Q: What does TASK give for InAlP2 [P3m1] (-2.25% uniaxial strain along [0001])?
A: The computed band gap is 2.5 eV.
In experiments on Al0.5In0.5P (alloy, F-43m), the smallest direct gap is 2.69 eV (film, 5 K).